Calculated properties

* ordered WGe₀.₇₅Si₁.₂₅ [Cm], +3.6% equibiaxial strain in (010): DFT (LDA) density of states within about 0.4 eV of the Fermi level 0.229 states/eV per atom
* C₂H₆O₆ [P2₁/c]: HSE06+D3 lattice constant a 5.785 Å, lattice constant c 11.61 Å, density 1.821 g/cm³, mean distance to the nearest neighbour 1.119 Å, β of the conventional cell 105.2 °, shortest distance from O to its first shell of neighbours 1.002 Å [experiment: a = 6.121, c = 11.89 Å (298 K, powder X-ray diffraction, on the paper's own axes)]
* Cu₂ZnSiSSe₃ [Cm]: hybrid DFT (HSE06) computed smallest direct gap 1.806 eV, median energy of the optical transitions 6.162 eV
* ordered Mg₀.₂₅Cd₀.₇₅S₀.₅Te₀.₂₅Se₀.₂₅ [Pm], keeping the MgZn₃S₂TeSe lattice: DFT (PBEsol) mean electron mass 0.15 electron masses
* Pb₂SnS₃ [Pmmn]: hybrid DFT (HSE06) volume 26.8 Å³ per atom
* epsilon-Co₃N, -0.5% equibiaxial strain in (112̄0): PBEsol+DMFT largest lasting moment of a d shell in the paramagnet 0.502 μB, largest instantaneous moment of a d shell 1.551 μB, mass enhancement of the quasiparticles 2.023
* Nb₆AlSnC₂ [Fm3̄m]: MACE-MPA-0 (machine-learned potential) shear modulus (Hill average) 58.85 GPa, Young's modulus (Hill average) 159.2 GPa, elastic constant C11 282.4 GPa, elastic constant C12 129.1 GPa, elastic constant C44 49.25 GPa, Poisson's ratio (Hill average) 0.353
* SmMn₂Sn₂ [I4/mmm]: SevenNet-0 (machine-learned potential) (remark: not the ground state) elastic constant C44 15.41 GPa, Poisson's ratio (Hill average) 0.389, longitudinal speed of sound in a polycrystal 3.289 km/s, transverse speed of sound in a polycrystal 1.404 km/s, elastic Debye temperature 168.6 K
* MgNiPtIn [P4/mmm]: SevenNet-0 (machine-learned potential) volume 15.8 Å³ per atom
* YFeGa [P4/nmm]: rSCAN density of states within about 0.2 eV of the Fermi level 0.593 states/eV per atom
* CoPt [P3̄m1], +0.5% equibiaxial strain in (0001): DFT (LDA) density of states within about 0.2 eV of the Fermi level 0.746 states/eV per atom, mean Fermi velocity 4.711 10⁵ m/s, spin polarisation near the Fermi level -42.57 %, largest spin moment on one atom 1.828 μB, orbital moment of the most magnetic element 0.099 μB [experiment: unstrained CoPt (CuAuI type, P4/mmm): ordered moment = 1.6 μB (for Co, ordered)]
* ordered Mg₀.₂₅Hg₀.₇₅S [R3m], +1.6% equibiaxial strain in (0001): hybrid DFT (HSE06) strain normal to the (0001) plane -1.328 %
* A15 Mo3Ge [Pm-3n], at 4.5 GPa: DFT (r2SCAN) lattice constant a 4.912 Å, density 10.10 g/cm³, mean distance to the nearest neighbour 2.529 Å, shortest distance from Ge to its first shell of neighbours 2.746 Å, longest distance from Ge to its first shell of neighbours 2.746 Å, change in volume -1.695 % [experiment: Mo3Ge (β-W type, Pm-3n) at ambient pressure: a = 4.932 Å, density = 9.97 g/cm³ (X-ray density)]
* BaCaSnBiO₆ [F4̄3m], pressure: 12 GPa: DFT (r2SCAN) computed band gap 0.00 eV
* Ti₅C₃P₂ [R3̄m]: r²SCAN+SOC density of states within about 0.2 eV of the Fermi level 0.454 states/eV per atom
* Cs₄F₃Br [Pmmm]: SOGGA11 volume 47.3 Å³ per atom
* NbNi₃Te₄ [P4̄3m]: DFT (PBEsol) lattice constant a 5.660 Å, density 7.138 g/cm³, mean distance to the nearest neighbour 2.549 Å
* Cd2Sn3S3Se2 [R-3m]: DFT (r2SCAN) mean electron mass 0.19 electron masses
* V₂CrMo [P4/mmm], keeping the V₂CrMn lattice: DFT (PBEsol) net moment 0.00 μB per atom
* MnGa₂SbO₈ [Cmmm]: DFT (PBEsol) volume 10.2 Å³ per atom
* RuCo₂Ir₂ZnGa₂ [P4mm]: DFT (r2SCAN) net moment 0.58 μB per atom
* Co₃Ru₄Cu₅ [P3m1]: rVV10 (remark: doubtful: it includes the strain energy of another functional's geometry) energy of formation 0.17 eV per atom
* RbLi₂YCl₆ [R3̄]: SevenNet-l3i5 (machine-learned potential) elastic constant C44 4.74 GPa, Poisson's ratio (Hill average) 0.286, longitudinal speed of sound in a polycrystal 3.267 km/s, transverse speed of sound in a polycrystal 1.788 km/s, elastic Debye temperature 190.5 K
* Cu₃AuS₂ [R32], uniaxially strained by +4.5% along [0001]: hybrid DFT (HSE06) computed smallest direct gap 1.929 eV
* CsGeBiI6 [P312]: DFT (r2SCAN) (remark: doubtful) hole mass (harmonic mean over directions) 6.330 m_e
* ScWN3 [R3c], on the lattice of YWN3: DFT (PBEsol) elastic constant C11 296.1 GPa, elastic constant C12 135.3 GPa, elastic constant C13 81.12 GPa, elastic constant C33 190.6 GPa, elastic constant C44 -30.06 GPa
* Pb [I4/mmm]: hybrid DFT (HSE06) volume 30.9 Å³ per atom [experiment: Pb (Fm-3m): volume = 30.32 Å³/atom (diffraction)]
* CaAg₂SnSe₄ [I4̄2m]: DFT (r2SCAN) energy of formation -0.74 eV per atom
* TaWCo₆ [Pmm2], -2% equibiaxial strain in (001): PET-OMat-S (machine-learned potential) volume 11.6 Å³ per atom
* Mg2CdZnS4 [P3m1], +2.4% biaxial strain in the (0001) plane: GW (G0W0 from r²SCAN) computed band gap 3.35 eV
* FeGeO₃ [Cmcm]: hybrid DFT (HSE06) largest spin moment on one atom 3.687 μB
* SnHfS₃Te [P3m1], keeping the SnPtS₃Te lattice: hybrid DFT (HSE06) computed band gap 0.00 eV